When a (10-10) film of RhBi (about 7 Å thick, with Zn for the outermost Bi) is calculated with PBE, the work function φ is 4.65 eV.

We ran PBEsol on the point defect In_Tl in Tl (#194) (1 in 36) and found that its a-axis length is 3.479 Å, its unit-cell edge length c is 5.470 Å, its average of the 12 shortest interatomic distances from the doping site is 3.417 Å and its ΔV/V (per-atom volumes) is -0.219 %.

We ran r²SCAN on the cubic SZn(110) surface (11.6 Å film) and found that its ionization energy is 6.32 eV. When the (110) surface of SZn (F-43m) is measured, the ionisation energy is 7.5 eV ((110) face, photoemission).

When the ordered In0.25Ga0.25Al0.5N(11-20) surface (#156) (8.1 Å film) is calculated with AM05 (remark: doubtful: it includes the strain energy of another functional's geometry), the surface energy γ is 1.68 J m-2.

We ran PBEsol on the AuRbS(100) surface (#63) (9.9 Å film) and found that its CBM depth below vacuum is 2.31 eV.

We ran PBE on the point defect Cd_Ga in BGaP2 (#115) (25% Cd) and found that its a-axis length is 3.478 Å, its unit-cell edge length c is 5.380 Å, its average of the 4 shortest interatomic distances from the doping site is 2.420 Å and its ΔV/V (per-atom volumes) is 2.281 %.

When the neutral point defect Vac_S (next to 3 W) in S4VW (#187) (24-atom cell) is calculated with PBE+D3(BJ), the density of states within about 0.4 eV of the Fermi energy is 0.343 states/eV per atom, the DOS spin polarization near E_F is -21.42 %, the total magnetization of the cell is 3.09 μB and the largest local spin magnetic moment μ_spin is 0.634 μB.

When the CoCuNi2(110) surface (#25) (4.0 Å film) is calculated with PBEsol, the average nearest-neighbour interatomic distance is 2.365 Å, the slab thickness d between the centres of the outermost atoms is 2.154 Å and the min. internuclear distance is 2.299 Å.

We ran MACE-MPA-0+D3(BJ) (machine-learned potential) on Be4Mg2NP3 (#8) and found that its atomic volume is 12.1 Å3/atom.

When S (#5) is calculated with revPBE+D3(BJ), the calculated band gap is 1.83 eV. Experiment gives S (native sulfur, Fddd) a band gap of 2.6 eV (approximate).

We ran HSE06@PBE on ordered Ga0.5Al0.5P0.75As0.25 (#8) and found that its calculated lowest direct bandgap is 1.987 eV.

We ran PBE on the point defect Zr_In in CuInSSe (#156) (1 in 9) and found that its density of states within about 0.4 eV of the Fermi energy is 0.277 states/eV per atom.

When the O2Ti(001) surface (#62) (9.1 Å film) is calculated with MACE-MPA-0 (machine-learned potential) (remark: doubtful), the surface energy γ is 0.84 J m-2. When O2Ti (rutile, P42/mnm) is measured, the mean surface energy is 2.2 J/m² (anhydrous surface).

We ran PBEsol on the neutral point defect Sn_Si (site 4 of 4) in ordered Sn0.2Si0.8C (#156) (30-atom cell) and found that its average outward displacement of the defect's nearest neighbors is 0.196 Å and its largest displacement of a host atom is 0.198 Å.

When a neutral Al-on-Ga antisite in ScGa2AlN4 (P-42m) (32-atom cell, from the pure elements) is calculated with PET-OMat-S (machine-learned potential), the E_form is -1.79 eV.

We ran PBEsol on the Al2Ga2GePd(11-20) surface (#160) (4.3 Å film) and found that its density of states within about 0.2 eV of the Fermi energy is 0.379 states/eV per atom.

When the ordered Sn0.5Si0.5O2(100) surface (#31) (7.4 Å film) is calculated with PBE0@PBE, the ionization energy is 8.24 eV.

When the AlN3Sc2(10-10) surface (#164) (8.0 Å film) is calculated with PET-OMat-S (machine-learned potential), the surface energy γ is 2.76 J m-2.

When the ordered Mg0.25Zn0.75O(11-20) surface (#156) (6.6 Å film) is calculated with PBE, the CBM depth below vacuum is 4.15 eV.

When C substituting for N in Sc3NTe3 (P-62m) (1 in 4) is calculated with PET-OMat-S (machine-learned potential), the substitution energy is 3.65 eV.

We ran PBE+D3(BJ) on a 2D sheet of Bi3SbSe3Te3 (#6) (1 layer) and found that its cleavage energy E_cl is 0.42 J m-2.

We ran TPSS on the (11-20) surface of BiSb (R3m) (11.0 Å film) (remark: doubtful: it includes the strain energy of another functional's geometry) and found that its surface energy γ is 0.37 J m-2.

When the point defect Si_P (next to 1 Al and 3 In) in ordered In0.5Al0.5P0.5As0.5 (#160) (1 in 8) is calculated with PBE, the calculated HOMO-LUMO gap is 0.000 eV.

When the B2CoFe(100) surface (#31) (7.5 Å film) is calculated with PBEsol, the density of states within about 0.2 eV of the Fermi energy is 0.599 states/eV per atom, the DOS spin polarization near E_F is -62.35 % and the largest local spin magnetic moment μ_spin is 1.821 μB.